Be1 Se2 Zn1 (I-42d) was studied in r2SCAN+rVV10, where its volume per atom equals 19.6 Å3/atom.

Within r2SCAN, Bi1 Cu5 Y12 (Immm) is found to have a volume per atom of 26.3 Å3/atom.

Ba2SrUO6 (P21/c) was studied in r2SCANh, where its volume per atom equals 17.3 Å3/atom.

Within r2SCAN, huntite-type GdCr3(BO3)4 is found to have a volume per atom of 9.7 Å3/atom.

Within HSE06, Gd1 N1 O4 (Aem2) is found to have a volume per atom of 14.5 Å3/atom.

Ba3 C3 Ir1 N3 (P63/m) was studied in r2SCAN, where its volume per atom equals 21.5 Å3/atom.

Nd2 Sn4 Sr3 (P21/c) was studied in r2SCAN, where its volume per atom equals 34.0 Å3/atom.

YThAs2 (R-3m) was studied in r2SCAN+rVV10, where its volume per atom equals 25.7 Å3/atom.

Ir5 V1 (Cmmm) was studied in r2SCAN, where its volume per atom equals 13.9 Å3/atom.

Na2N2F (R-3m) was studied in r2SCAN+rVV10, where its volume per atom equals 12.6 Å3/atom.

Os3 Te8 (R-3) was studied in r2SCAN+rVV10, where its volume per atom equals 24.6 Å3/atom.

1T-PdS2 (P-3m1) was studied in optB86b-vdW, where its volume per atom equals 17.2 Å3/atom. When PdS2 (Pbca) is measured, the volume is 18.99 Å³/atom (diffraction).

Rb3GdBr6 (C2) was studied in r2SCAN, where its volume per atom equals 45.9 Å3/atom.

Within HSE06, Bi2 I1 La1 O4 (P4/mmm) is found to have a volume per atom of 19.5 Å3/atom. Experimentally, it has a volume of 19.32 Å³/atom (diffraction).

C1 Ca1 Ru2 Si1 (Cmcm) was studied in r2SCAN, where its volume per atom equals 15.1 Å3/atom.

Within r2SCAN, Al2 Au3 Cu4 (P-1) is found to have a volume per atom of 14.1 Å3/atom.